DFT results

formula	symmetry	system	method	remark	result	experiment
ordered In0.25Ga0.75S	P3m1, #156	-	PET-OMat-S+D3(BJ) (machine-learned potential)	-	wavenumber of the lowest-lying optical phonon at the Brillouin zone centre (negative if imaginary) 23.23 1/cm	-
NbAlN2	P-3m1, #164	-2.4% biaxial strain in the (0001) plane	PBE	without LO-TO splitting	maximum zone-center phonon frequency (no LO-TO splitting) 721 1/cm	-
cubic mercuric fluoride	-	-	r²SCAN+D4	-	Debye temperature ΘD from the average sound velocity 200.8 K	-
CsBa2PI2	P-6m2, #187	+2.25% shear strain between [0001] and [11-20]	LDA	without LO-TO splitting	maximum zone-center phonon frequency (no LO-TO splitting) 229 1/cm	-
gold(III) sulfide	Fdd2, #43	-	HSE06@PBE	doubtful: the step to a band edge, which was taken from another method's bands, may not hold here	computed direct band gap 0.851 eV	-
RbZn4As3	P4/mmm, #123	-	r²SCAN	without LO-TO splitting	maximum zone-center phonon frequency (no LO-TO splitting) 232 1/cm	-
KNb2VO8	Pmmn, #59	-	PBE+U	-	magnetic moment 0.0 Bohr magnetons per atom	-
cubic ZrO2	Fm-3m	-	r²SCAN	-	volume 11 A^3/atom	volume 10.99 Å³/atom (diffraction)
TiNbCN	R3m, #160	-	PBEsol	-	average DOS within approximately ±0.2 eV of the Fermi level 0.337 states/eV per atom; mean Fermi velocity ⟨vF⟩ 6.407 10⁵ m/s; directionally averaged bare plasma frequency 6.522 eV; ħω_p,ab 7.094 eV; Drude ħω_p (c-axis component) 5.194 eV; orientation-averaged ρλ product 8.384 10⁻¹⁶ Ω m²	-
TaRhSe4	-	sheet	PBE	-	workfunction 4.9 eV	-
NiSe	P63mc	-	PBE	without LO-TO splitting	maximum zone-center phonon frequency (no LO-TO splitting) 260 1/cm	-
Ag2Te	F-43m	at 0.5 GPa	revPBE	doubtful: the average over energy may be far from the value at the Fermi level itself, and can even change the other way	average DOS within approximately ±0.2 eV of the Fermi level 0.099 states/eV per atom	-
ordered SnS0.6Se1.4	Cm, #8	+0.8% biaxial strain in the (010) plane	B3LYP	-	computed direct band gap 1.742 eV	-
ordered CdSe0.25Te0.75	P3m1, #156	-	PBE	-	directional harmonic mean hole mass ⟨1/mh*⟩⁻¹ 0.161 mₑ	-
ordered Ge1.5Si1.5N4	P-6, #174	-	PBEsol	-	CBM effective mass 0.37 mₑ	-
Li2MnV3O8	R3m	-1.5% uniaxial strain along [0001]	PBE	doubtful: the gap is so narrow that the bands may be inverted	CBM effective mass 1.65 mₑ	-
gallium arsenide	F-43m, #216	on the lattice of GaP	PBEsol	-	mean electronic dielectric constant ε∞ 11.90; n_avg (long-wavelength limit, mean over directions) 3.450; signed birefringence (nε − nω) 0.000	unstrained GaAs (F-43m): electronic permittivity 10.9 (300 K), refractive index 3.6 (at 1-2 THz)
Zr2InC MAX phase	-	+3% biaxial strain in the (0001) plane, other dimensions held	r²SCAN	-	average DOS within approximately ±0.2 eV of the Fermi level 0.271 states/eV per atom; energy relative to the unstrained structure 31.60 meV/atom; direction-averaged in-plane stress σip (positive for tension) 8.679 GPa	-
iron palladium	P63/mmc, #194	-	MACE-MPA-0 (machine-learned potential)	-	C44 53.16 GPa; VRH Poisson's ratio 0.331; longitudinal sound velocity vl (polycrystalline) 5.091 km s⁻¹; aggregate shear-wave velocity VS 2.559 km s⁻¹; Debye temperature ΘD from the average sound velocity 353.8 K	-
TaWMo2N4	P3m1, #156	-0.5% uniaxial strain along [0001]	PBEsol	-	average DOS within approximately ±0.2 eV of the Fermi level 0.344 states/eV per atom; energy relative to the unstrained structure 0.657 meV/atom; uniaxial stress σ (positive in tension) -3.490 GPa	-
ordered Sn0.25Si0.25Ge0.5	P-4m2, #115	-0.75% biaxial strain in the (100) plane	GFN1-xTB (tight binding)	-	energy relative to the unstrained structure 1.028 meV/atom; direction-averaged in-plane stress σip (positive for tension) -0.884 GPa	-
Ba2TiWO6	P4/mmm	-	PBE	-	formation energy per atom -2.8 eV/atom	-
Ba2ZrTiO6	Fm-3m, #225	-	GW (G₀W₀@PBE)	-	computed direct band gap 3.716 eV	-
ZnPbSSe	P3m1, #156	-	PET-OMAD-S (machine-learned potential)	-	wavenumber of the lowest-lying optical phonon at the Brillouin zone centre (negative if imaginary) 25.43 1/cm	-
NbWMo2S8	P3m1, #156	-0.75% uniaxial strain along [1-100]	GFN1-xTB (tight binding)	-	volume 17 A^3/atom	-
PtS2	P-3m1	+1.6% uniaxial strain along [1-100], other dimensions held	GFN1-xTB (tight binding)	-	wavenumber of the lowest-lying optical phonon at the Brillouin zone centre (negative if imaginary) -293.9 1/cm	-
Ga3AsSb2	I-4m2, #119	-	PBE	-	volume 28 A^3/atom	-
Sc4Al3N7	R3m, #160	-	r²SCAN0	doubtful: it includes the strain energy of another functional's geometry	energy relative to the R-3m ordering with 29% unlike pairs 0.520 meV/atom	-
In4TeSeS2	P3m1, #156	+3% biaxial strain in the (0001) plane, other dimensions held	PBE+D3(BJ)	doubtful: the gap is so narrow that the bands may be inverted	CBM effective mass 0.17 mₑ	-
hcp ruthenium	-	at 8 GPa	PBEsol	-	volume 13 A^3/atom	Ru (P63/mmc) at ambient pressure: volume 13.55 Å³/atom (diffraction)
demicheleite-(Br) (bismuth sulfobromide)	-	-4.5% biaxial strain in the (100) plane	revPBE+D3(BJ)	-	computed band gap 1.7 eV	unstrained BiSBr (Pnma): optical gap 1.96 eV (optical absorption)
TaNbGe2Si4	Pmmm, #47	at 2.5 GPa	LDA	-	average DOS within approximately ±0.2 eV of the Fermi level 0.396 states/eV per atom	-